Compound  Space group  measured  Functional  Remark  V/N [Å3/atom]
AgAl4CuPt2  Pmm2, orthorhombic  -  PET-OMat-S (machine-learned potential)  -  15.2
Ga4NAs2Sb  Fmm2  -  HSE06  -  20.5
CoHf3In2Zr3  P-62m, hexagonal  -  r²SCAN  -  21.1
CuMnPt3  Cmcm, orthorhombic  -  PBEsol  not the ground state  13.8
Ni4In6BiSb  Amm2  -  SevenNet-0 (machine-learned potential)  -  19.6
CoCr3  Cmcm, orthorhombic  -  PBEsol  doubtful  11.1
In  I4/mmm, tetragonal  volume 25.49 Å³/atom (diffraction)  PET-MAD-S 1.6 (machine-learned potential)  doubtful: it relaxed to a cell whose proportions differ from the given one's by over 8%  26.4
beta-Ge3N4  P63/m  -  PET-OMat-S (machine-learned potential)  -  12.7
CrWTiHf2N5  Imm2  -  SevenNet-0 (machine-learned potential)  -  10.5
Mn3Si  R-3m, rhombohedral  Mn3Si (Fm-3m): volume 11.67 Å³/atom (diffraction)  SOGGA11  -  12.1
Ni9W4  R-3m, rhombohedral  -  PET-OMat-S (machine-learned potential)  -  12.2
LuO3V perovskite  -  -  HSE06  -  10.9